Crystal & Symmetry & System & Functional & Remark & Result & measured \\
\hline
zinc-blende BP & F-43m & -1.5% uniaxial strain along [111] & GW (G0W0 from PBE) & - & calculated bandgap energy 1.8 eV & unstrained BP (F-43m): band gap = 2.0 eV (300 K) \\
MgZn3O4 & Cm & -4.5% biaxial strain in the (100) plane, other dimensions held & PET-OMAD-S (machine-learned potential) & - & E_strain 50.54 meV per atom; mean in-plane stress (negative in compression) -16.51 GPa & - \\
BaCaW2O8 & I-4 & 5 GPa & GGA-PBEsol & doubtful & hole effective mass mh* harmonically averaged over directions 1.782 mₑ & - \\
TaNbSb2 & Imm2 & - & PBE0 & - & calculated bandgap energy 0.0 eV & - \\
VPO3 & R3m & - & AM05 & not the ground state; doubtful & near-Fermi-level density of states (DOS, window half-width ≈ 0.4 eV) 0.669 states/eV per atom & - \\
YIn2GaN4 & I4/mmm & fixed YSc2GaN4 cell & GGA-PBE & - & calculated minimum direct band gap 0.872 eV & - \\
CuGaF4 & R-3m & - & GGA-PBE & - & total magnetic moment per atom 0.0 μ_B/atom & - \\
3R-TaS2 & R3m & started as R3m (form 1) & LDA & doubtful: it includes the strain energy of another functional's geometry & E_form -1.2 eV per atom & TaS2 (phase not stated): formation enthalpy = -354 kJ/mol, or -1.223 eV/atom (298.15 K) \\
cubic SrTiO3 & Pm-3m & +1.2% uniaxial strain along [111] & GGA-PBEsol & - & average volume per atom 12 Å3/atom & unstrained SrTiO3 (Pm-3m): volume = 11.85 Å³/atom (diffraction) \\
GaIn4As5 & Cm & - & r²SCAN & - & calculated minimum direct band gap 0.160 eV & In0.8Ga0.2As (alloy, zinc blende, F-43m): band gap = 0.52 eV (film, 300 K, photoluminescence) \\
TiSiO4 & Cmmm & fixed SnSiO4 cell & GGA-PBEsol & - & bulk modulus K 178 GPa & - \\
fluorite-type GeO2 & - & - & r²SCAN & - & near-Fermi-level density of states (DOS, window half-width ≈ 0.2 eV) 0.017 states/eV per atom & - \\
PtCuSn2 & Pnnm & (001)-plane biaxial strain: +3% & GGA-PBE & - & near-Fermi-level density of states (DOS, window half-width ≈ 0.2 eV) 0.389 states/eV per atom; E_strain 12.43 meV per atom & - \\
PbGe2Se3 & P-3m1 & - & GGA-PBE & - & G_VRH 37.15 GPa; Hill Young's modulus EH 90.45 GPa; elastic tensor component C11 98.91 GPa; elastic tensor component C12 21.98 GPa; elastic tensor component C13 37.20 GPa; elastic tensor component C33 89.84 GPa & - \\
Sn4Se5S3 & Cm & +4.5% axial strain in the [001] direction & r²SCAN+D3(BJ) & - & hole effective mass mh* harmonically averaged over directions 0.772 mₑ & - \\
PtNi3Si4 & R3 & under biaxial strain of -4.5% in the (0001) plane, other dimensions fixed & GGA-PBEsol & - & near-Fermi-level density of states (DOS, window half-width ≈ 0.2 eV) 0.362 states/eV per atom; E_strain 74.06 meV per atom; mean in-plane stress (negative in compression) -24.14 GPa & - \\
MgZr & R-3m & - & r²SCAN & - & average volume per atom 22 Å3/atom & - \\
La2NiAlO6 & P4/mmm & - & PET-OMat-S (machine-learned potential) & - & G_VRH 105.8 GPa; Hill Young's modulus EH 263.9 GPa; elastic tensor component C11 318.9 GPa; elastic tensor component C12 106.1 GPa; elastic tensor component C13 107.1 GPa; elastic tensor component C33 289.6 GPa & - \\
Zr3V3C4 & P3m1 & - & GGA-PBEsol & - & average volume per atom 13 Å3/atom & - \\
InScO3 & P63/mmc & 3 GPa & PET-OMAD-S+D3(BJ) (machine-learned potential) & - & softest optical mode frequency at q = 0 (negative if unstable) 70.19 1/cm & - \\
Cs2Ni2Cl3I3 & Cm & -0.5% axial strain in the [001] direction & GGA-PBE & - & total magnetic moment per atom 0.4 μ_B/atom & - \\
HfWV2Si4 & Pm & - & PET-OMat-S (machine-learned potential) & - & softest optical mode frequency at q = 0 (negative if unstable) 116.6 1/cm & - \\
InBN2 & R3m & - & HSE06@PBE & - & calculated bandgap energy 1.8 eV & - \\
Mn4Pt2C & Fd-3m & - & GGA-PBE & - & E_form 0.0 eV per atom & - \\
Ga3AlP2As2 & Cm & +1.5% uniaxial strain along [001] & PBE+D3(BJ) & - & E_strain 1.866 meV per atom; tension-positive uniaxial stress 1.820 GPa & - \\
corundum V2O3 & R-3c & - & r²SCAN & doubtful: the cells may be in different spin or electronic states, so their differences needn't come from the stated change & near-Fermi-level density of states (DOS, window half-width ≈ 0.2 eV) 0.522 states/eV per atom; electron spin polarization in an energy window around EF 36.91 %; largest single-site spin moment (m_max) 1.232 Bohr magnetons & ordered moment = 1.2 μB (for V) \\
ferroelectric orthorhombic HfO2 & - & - & SevenNet-0 (machine-learned potential) & - & E_form -3.6 eV per atom & HfO2 (phase not stated): formation enthalpy = -1145 kJ/mol (298 K) \\
W3AlC2 & P63/mmc & - & LDA & - & near-Fermi-level density of states (DOS, window half-width ≈ 0.4 eV) 0.616 states/eV per atom & - \\
In3GaAlAs5 & Cm & - & GGA-PBE & - & average volume per atom 27 Å3/atom & - \\
LaSc3N4 & Cmmm & Imma order with 42% unlike pairs & HSE06+D3(BJ) & - & total energy with respect to the Cmmm-ordered phase 0.000 meV per atom & - \\
GeTiO4 & Cmmm & on the lattice of GeSiO4 & GGA-PBEsol & - & nearest-neighbor distance averaged over all atoms 1.825 Å; ⟨dNN⟩ (Ti site, 6-fold coordination) 1.866 Å & - \\
rock-salt SrSe & Fm-3m & - & r²SCAN & without LO-TO splitting & highest optical phonon frequency at Γ 137 1/cm & zone-centre TO phonon = 141 cm⁻¹ \\